DFT results

MgZnS2 [P-4m2] was studied in r²SCAN, where its volume per atom equals 21.1 Å³ per atom.

monoclinic Ag2CdSiSeS3 [No. 7] was studied in HSE06, where its volume per atom equals 23.4 Å³ per atom.

Within r²SCAN, monoclinic KNaCdP2O7 [No. 14] is found to have a volume per atom of 14.8 Å³ per atom.

hexagonal Hf5Al3 [No. 193] was studied in r²SCAN, where its volume per atom equals 20.1 Å³ per atom.

defect chalcopyrite ZnIn2Te4 was studied in r2SCAN+rVV10, where its volume per atom equals 33.4 Å³ per atom.

Within r²SCAN, SrAu2Zn4 [Pnma] is found to have a volume per atom of 18.3 Å³ per atom.

cubic ordered HgTe0.75Se0.25 [No. 215] was studied in r²SCAN, where its volume per atom equals 34.0 Å³ per atom.

Within r²SCAN, scheelite-type CaMoO4 [I41/a] (no spin) is found to have a volume per atom of 12.9 Å³ per atom. In the lab, CaMoO4 (I41/a) shows a volume of 12.99 Å³/atom (298 K, diffraction).

Within r²SCAN, rhombohedral Pb3V2O8 [No. 166] is found to have a volume per atom of 14.5 Å³ per atom. In experiments on it, the volume is 16.27 Å³/atom (diffraction).

Within r²SCAN, orthorhombic Ta3Os2 [No. 35] is found to have a volume per atom of 16.4 Å³ per atom.

orthorhombic ordered Ca3Mg0.875Hg0.125O4 [No. 69] was studied in r2SCAN0, where its volume per atom equals 12.7 Å³ per atom.

Within r2SCAN+rVV10, monoclinic K2Ti2O5 [No. 12] is found to have a volume per atom of 15.3 Å³ per atom.

tetragonal Sr2NiScPO3 [No. 129] was studied in PBEsol, where its volume per atom equals 15.2 Å³ per atom.

Within r²SCAN, orthorhombic Ca2Pt4Al3 [No. 64] is found to have a volume per atom of 17.8 Å³ per atom.

Within PBEsol, orthorhombic Y2Te5 [No. 63] is found to have a volume per atom of 28.6 Å³ per atom.

LuRhO3 perovskite was studied in r²SCAN, where its volume per atom equals 11.1 Å³ per atom.

Sc3GaO6 [P1] was studied in r²SCAN, where its volume per atom equals 11.4 Å³ per atom.

tetragonal Cd2GeS4 [No. 121] was studied in HSE06+D3, where its volume per atom equals 24.1 Å³ per atom.

Within r²SCAN, orthorhombic YMgNi [No. 63] is found to have a volume per atom of 21.2 Å³ per atom.

Within r2SCAN+rVV10, monoclinic KCuPdS5 [No. 11] is found to have a volume per atom of 20.7 Å³ per atom.

Within r²SCAN, tetragonal AgO [No. 131] is found to have a volume per atom of 14.5 Å³ per atom. In experiments on AgO (C2/c), the volume is 13.31 Å³/atom (diffraction).

Within rev-vdW-DF2, trigonal Bi4As2Te3 [No. 164] is found to have a volume per atom of 31.3 Å³ per atom.

Within r²SCAN, Cu5Au6 [I4/mmm] is found to have a volume per atom of 14.8 Å³ per atom.

Within r²SCAN, cubic LaPd3Se4 [No. 223] is found to have a volume per atom of 22.2 Å³ per atom.